First-principles data

Crystal & Symmetry & Method & Remark & Result & measured \\
\hline
Ba3AlP3 & Pnma & r2SCAN+rVV10 & - & hole mass (along b) 0.64 m_e; hole mass (along c) 1.9 m_e; hole mass (along a) 7.3 m_e & - \\
C6H9AsO6 & R3c & r2SCAN+rVV10 & - & distance to the next valence band 0.00 eV & - \\
Ti2TaIr3 & Pmma & DFT-r2SCAN & - & mean interband ε2 from 800 to 2500 nm 36 & - \\
KAg2SnF8 & P2/m & DFT-HSE06 & - & sizes of the largest moments within atomic spheres (Ag) 0.29 μB; sizes of the largest moments within atomic spheres (F) 0.18 μB & - \\
Zr4C2Se & R-3m & DFT-r2SCAN & - & permittivity at 633 nm (ε1) 0.62; permittivity at 633 nm (ε2) 14 & - \\
Sc4Rh3Al & P4/mmm & DFT-r2SCAN & - & colour CIELAB (L*) 67; colour CIELAB (a*) 13; colour CIELAB (b*) 2; colour CIELAB (C*) 13 & - \\
ScZrAl & P4/nmm & DFT-r2SCAN & - & field gradient Vzz (Sc) -1.25 ×10²¹ V/m²; field gradient's asymmetry (Sc) 0.00; quadrupole coupling size (Sc) 6.67 MHz; highest NQR line (Sc) 1.43 MHz; field gradient Vzz (Zr) 0.53 ×10²¹ V/m²; field gradient's asymmetry (Zr) 0.00 & - \\
CmO(OH) & P2_1/m & DFT-HSE06 & - & calculated band gap 4.47 eV & - \\
Nd2Cu2Cd & P4/mbm & DFT-r2SCAN & metallic, and in good metals electrons carry most of the heat & bulk over shear modulus 3.71; longitudinal sound speed 3.40 km/s; transverse sound speed 1.52 km/s; mean sound speed 1.71 km/s; Debye temperature 180 K; minimum lattice thermal conductivity 0.45 W/(m K) & - \\
InBi & P4/nmm & r2SCAN+rVV10 & metallic, and in good metals electrons carry most of the heat & electronic thermal conductivity by Wiedemann Franz at 300 K (r2SCAN) 15 W/(m K); bulk over shear modulus 2.14; longitudinal sound speed 2.59 km/s; transverse sound speed 1.39 km/s; mean sound speed 1.55 km/s; Debye temperature 148 K; minimum lattice thermal conductivity 0.31 W/(m K) & Debye temperature = 120 K (single crystal, calorimetric, adiabatic heat-pulse calorimetry) \\
olivine MnFeSiO4 & - & r2SCAN+U & - & bulk over shear modulus 2.68; longitudinal sound speed 6.90 km/s; transverse sound speed 3.45 km/s; mean sound speed 3.87 km/s; Debye temperature 513 K; minimum lattice thermal conductivity 1.5 W/(m K) & - \\
RbLuP2O7 & P2_1/c & DFT-r2SCAN & - & electrons per atom (filled shells, P 3p) 1.1; band centre from the valence band top (filled shells, P 3p) -5.03 eV; electrons per atom (filled shells, O 2p) 5.0; band centre from the valence band top (filled shells, O 2p) -2.63 eV & - \\